First-principles data

- cubic perovskite barium lithium fluoride: GW (G₀W₀@LDA) calculated energy band gap 10.16 eV; vs experiment: optical gap = 10.08 eV (single crystal, VUV absorption edge)
- paraelectric lithium metaniobate, ε_biax = +1% in the (0001) plane: HSE06@PBE calculated energy band gap 4.41 eV; vs experiment: unstrained LiNbO3 (R3c): optical gap = 3.8 eV (optical absorption)
- ordered In0.75Ga0.25Se (#156): GW (G₀W₀@PBEsol) calculated energy band gap 0.94 eV
- ordered CdS0.5Se0.5 (#156), +2.25% biaxial strain in (11-20), no Poisson relaxation: HSE06@PBE calculated energy band gap 1.40 eV
- Cs4PdNiAs4 (#12): hybrid DFT (HSE06) calculated energy band gap 1.30 eV
- HgZn3S2Te2 (P3m1), -3% biaxial strain in the (0001) plane, other dimensions held: DFT (PBEsol) calculated energy band gap 0.00 eV
- GeSb2Se4, sheet, +1.5% biaxial strain in its plane: PBE+SOC calculated energy band gap 0.00 eV
- ZrSnSe4 (P-3m1): DFT (LDA) (remark: doubtful: the gap is so narrow that the bands may be crossed or inverted) calculated energy band gap 0.04 eV
- InAgSi2O6 (I-42m): DFT (r2SCAN) calculated energy band gap 0.71 eV
- NbTi3Si4 (#6): vdW-DF-cx calculated energy band gap 0.00 eV
- wurtzite indium mononitride: HSEsol calculated energy band gap 0.65 eV; vs experiment: band gap = 0.7 eV (photoluminescence)
- Sc4AlBN6 (#156): DFT (LDA) calculated energy band gap 2.02 eV
- LaTiAl2O6 (#121), in the LaYAl2O6 lattice: DFT (PBE) calculated energy band gap 0.00 eV
- H2SeO4 (#19), +1% [010] uniaxial strain: r2SCAN+D3(BJ) calculated energy band gap 4.23 eV
- ZrSi2O6 (#21), +3.6% biaxial strain in (001), no Poisson relaxation: PBE0@PBE calculated energy band gap 7.31 eV
- Mg2SeSO2 (R3m): DFT (PBEsol) calculated energy band gap 0.00 eV